## Sn3ZrS4Se4 (P3m1)
rev-vdW-DF2 results
computed smallest valence-to-conduction band gap at the same k-point: 0.719 eV

## Ge5Si3 (P3m1)
GFN1-xTB (tight binding) results
computed smallest valence-to-conduction band gap at the same k-point: 0.361 eV

## RbLaS2 (R-3m)
DFT-PBEsol results
computed E_g: 2.57 eV
experiment: RbLaS2 (R-3m): band gap 3.84 eV (doped, band edge in photoluminescence excitation)

## MoW2S6 (P3m1), -3% biaxial strain in the (0001) plane
PET-MAD-S 1.6+D3(BJ) (machine-learned potential) results
remark: without LO-TO splitting
highest-frequency Γ mode without LO–TO splitting: 461 cm⁻¹

## Co5Y (P6/mmm)
DFT-PBE results
magnetic moment per atom: 1.16 Bohr magnetons per atom
experiment: saturation moment per atom 1.388 μB

## Cd4CI4 (I4/mmm)
LAK results
remark: doubtful
electronic density of states near the Fermi level (within about 0.2 eV): 0.041 states/eV per atom

## Ga3ScN4 (P-6m2), at 6 GPa
DFT (LDA) results
volume per atom: 11.0 Å³/atom

## Zr2LaKSe6 (P4/mmm), at 3 GPa
DFT-PBEsol results
volume per atom: 26.4 Å³/atom

## Zr7N4O8 (P-1)
DFT-PBEsol results
volume per atom: 12.1 Å³/atom

## Al2InNAs2 (I-4m2)
DFT (LDA) results
polycrystalline shear modulus in the Voigt-Reuss-Hill approximation: 37.49 GPa
Young's modulus E in the Hill approximation: 98.40 GPa
single-crystal elastic constant C11: 155.0 GPa
single-crystal elastic constant C12: 69.71 GPa
single-crystal elastic constant C13: 67.46 GPa
single-crystal elastic constant C33: 94.66 GPa

## MgPbSSe (Pm), at 1 GPa
rev-vdW-DF2 results
volume per atom: 24.2 Å³/atom

## PbS, two-dimensional (2D) nanosheet
DFT (LDA) results
CBM depth below vacuum: 3.14 eV

## L12 FeNi3 (Pm-3m), +1.6% biaxial strain in the (110) plane
EAM (force field) results
elastic strain energy: 9.500 meV per atom
mean biaxial stress (tension positive): 8.607 GPa

## Nb5Si3 (P63/mcm), -2% biaxial strain in the (11-20) plane
DFT-PBEsol results
volume per atom: 15.5 Å³/atom
experiment: unstrained Nb5Si3 (I4/mcm): volume 16.03 Å³/atom (diffraction)

## ilmenite NbNaO3
PBE+D3(BJ)-ATM results
computed smallest valence-to-conduction band gap at the same k-point: 4.118 eV
experiment: NbNaO3 (Pbcm): smallest direct gap 4.45 eV (295 K, spectroscopic ellipsometry)

## NbP (I4_1md)
optB86b-vdW results
remark: without LO-TO splitting
highest-frequency Γ mode without LO–TO splitting: 388 cm⁻¹
experiment: highest zone-centre phonon 391 cm⁻¹ (single crystal, Raman at room temperature)

## PdCo3Si4 (R3)
PET-OMat-S (machine-learned potential) results
incompressibility: 199 GPa

## TiMg4SiO8 (P3m1)
DFT-PBEsol results
static dielectric constant ε_0: 8.7

## Ge4SnC3 (P3m1)
PET-OMAD-S (machine-learned potential) results
volume per atom: 15.5 Å³/atom

## Ti4CaSrPb2O12 (I4/mmm), on the lattice of Ba2SrCaTi4O12
PBE0 results
computed E_g: 4.01 eV

## CrTaN2 (P4/mmm), +4.5% biaxial strain in the (001) plane, other dimensions held
DFT-PBEsol results
average distance from each atom to its closest neighbor: 2.112 Å
shortest bond length from N to its first coordination sphere: 2.112 Å
first-shell N bond distance (max.): 2.237 Å

## Na6S5O (P3), +1% uniaxial strain along [1-100]
DFT-PBEsol results
elastic strain energy: 0.252 meV per atom
tension-positive uniaxial stress: 0.390 GPa

## Nb2Ta2HfN5 (I4mm)
DFT-PBEsol results
electronic density of states near the Fermi level (within about 0.2 eV): 0.356 states/eV per atom

## Fe2Pd4GeSi (P4/mmm)
DFT (LDA) results
remark: not the ground state
E_f: -0.24 eV per atom

## SnGeTe2 (Pmn21), +0.8% biaxial strain in the (010) plane
DFT (LDA) results
computed E_g: 0.32 eV

## CdI2, two-dimensional (2D) nanosheet
DFT-PBEsol results
direction-averaged hole mass m_h (harmonic mean): 0.704 m_e

## beta-Sn3N4 (P6_3/m)
DFT-PBEsol results
volume per atom: 16.6 Å³/atom

## MoWS4, two-dimensional (2D) nanosheet, +3.2% uniaxial strain along a shortest lattice vector
DFT-PBEsol results
remark: without LO-TO splitting
highest-frequency Γ mode without LO–TO splitting: 454 cm⁻¹

## MnGaSe2I (P2/m)
MS2 results
remark: not the ground state
magnetic moment per atom: 1.00 Bohr magnetons per atom

## Sn3Zr2S5Se5 (P3m1)
rev-vdW-DF2 results
volume per atom: 24.5 Å³/atom

## TeN2 (P63/mmc), on the lattice of WN2
DFT-PBEsol results
frequency of the lowest Γ-point optical mode (negative values denote imaginary frequencies): -141.6 cm⁻¹

## ZnMgO2 (P3m1), P3m1 order with 50% unlike pairs
DFT-PBEsol results
unit-cell edge length a: 3.267 Å
length of lattice vector c: 10.26 Å
density: 4.260 g/cm3
average distance from each atom to its closest neighbor: 1.973 Å